B2 ZrRu: calculated and measured properties

Formation energy
- calculated, DFT-LDA: -0.658 eV/atom
- calculated, PET-OMat (a learned potential that was trained on PBE), at its own relaxed structure and not DFT's: -0.652 eV/atom
- calculated, DFT (PBE): -0.652 eV/atom
- calculated, PBE0: -0.925 eV/atom
- calculated, optB86b-vdW: -0.664 eV/atom
- calculated, r2SCAN meta-GGA: -0.72 eV/atom
- calculated, PET-OMat-S (machine-learned potential): -0.652 eV/atom
- calculated, revPBE+D3: -0.675 eV/atom
- calculated, B3LYP: -0.927 eV/atom
- calculated, r²SCANh: -0.825 eV/atom
- calculated, revTPSS: -0.642 eV/atom
- calculated, DFT (PBEsol): -0.639 eV/atom
- calculated, r²SCAN+D4: -0.711 eV/atom
- calculated, MACE-MPA-0 (a learned potential that was trained on PBE), at its own relaxed structure and not DFT's: -0.644 eV/atom
- lab: -150 kJ/mol, or -0.79 eV/atom (formation enthalpy, calorimetry)
- lab: -137 kJ/mol, or -0.712 eV/atom (formation enthalpy, calorimetry)